| Compound | Space group | System | Method | Volume per atom [Å³ per atom] | experiment |
|---|---|---|---|---|---|
| CrPd4Au3 | I4/mmm, No. 139 | - | PBEsol | 15.3 | - |
| Sr2Pd4As3 | I-4m2, No. 119 | - | PBEsol | 20.3 | - |
| Cr3WTi2C6 | C2/m, No. 12 | -3% [010] uniaxial strain | PET-OMat-S (machine-learned potential) | 9.3 | - |
| Ba2HgSe2F2 | P-4m2, No. 115 | - | SevenNet-0+D3(BJ) (machine-learned potential) | 24.9 | - |
| C2H2BClF3N | P-1, No. 2 | at 1 GPa | rVV10 | 11.5 | C2H2BClF3N (P-1) at ambient pressure: volume = 12.98 Å³/atom (173 K, diffraction) |
| Co4Pd5 | I4/mmm, No. 139 | - | SevenNet-0 (machine-learned potential) | 13.8 | - |
| Sc4InGaN2 | P-6m2, No. 187 | - | LDA | 15.6 | - |
| γ-MgH2 | Pbcn | - | LDA | 9.5 | MgH2 (P42/mnm): volume = 10.27 Å³/atom (diffraction) |
| ZrTi3Ge2 | Fmm2, No. 42 | +1.6% [100] uniaxial strain | SevenNet-0 (machine-learned potential) | 17.7 | - |
| In3GaSe3S | R3m, No. 160 | - | SevenNet-l3i5+D3(BJ) (machine-learned potential) | 27.5 | - |
| Rb2CoF6 | Fm-3m, No. 225 | -1.2% [001] uniaxial strain | r2SCAN | 16.9 | unstrained Rb2CoF6 (Fm-3m): volume = 16.82 Å³/atom (diffraction) |
| CsAgCdTe2 | I-4m2, No. 119 | - | BLYP | 38.8 | - |
| LaHgSbS | R-3m, No. 166 | (0001) biaxial strain, ε = -3.6% | PET-OMat-S+D3(BJ) (machine-learned potential) | 26.9 | - |
| Pd2B | Pnnm, No. 58 | (001) biaxial strain, ε = +2.25% | SevenNet-l3i5 (machine-learned potential) | 13.2 | unstrained Pd2B (Pnnm): volume = 12.47 Å³/atom (diffraction) |
| manganese aluminum boride MAB phase | - | parallel spin configuration | PBEsol | 8.8 | Mn2AlB2 (Cmmm): volume = 9.35 Å³/atom (diffraction) |
| Pb3Sn3S4Se2 | P3m1 | -2% uniaxial strain along [11-20] | PBEsol | 25.3 | - |
| W2Ru5Ni | Amm2, No. 38 | - | r²SCAN+rVV10 | 13.6 | - |
| CV2 | P-3m1 | -1.2% uniaxial strain along [0001] | PET-MAD-S 1.6 (machine-learned potential) | 10.7 | unstrained CV2 (Pbcn): volume = 10.99 Å³/atom (diffraction) |
| cyclododecasulfur (sulfur) | - | (010) biaxial strain, ε = +2.4% | PET-OMAD-S+D3(BJ) (machine-learned potential) | 23.4 | unstrained S (Pnnm): volume = 26.05 Å³/atom (diffraction) |
| LaIn2 | Cmmm, No. 65 | - | PBEsol | 27.1 | - |
| BaTiO3 | I4/m | - | r2SCAN | 15.3 | BaTiO3 (R3m): volume = 12.84 Å³/atom (diffraction) |
| Mn2FeNi9 | P-3m1 | - | HISS | 11.4 | - |
| ZrPo | P6_3/mmc, No. 194 | +0.5% [1-100] uniaxial strain | LDA | 25.1 | unstrained ZrPo (P63/mmc): volume = 24.30 Å³/atom (diffraction) |
| Pb4SSe3 | R-3m, No. 166 | - | PBEsol | 27.7 | - |